Compound  Symmetry  Method  Remark  Result  measured
Al1 Nb1 Rh2  Fm-3m  DFT-HSE06  -  V/N 14.8 A^3/atom  -
strontium zinc oxide  P4/mmm  HSE12s  doubtful  calculated electronic band gap 1.04 eV  SrZnO2 (Pnma): band gap 3.95 eV (nanostructure, optical absorption edge)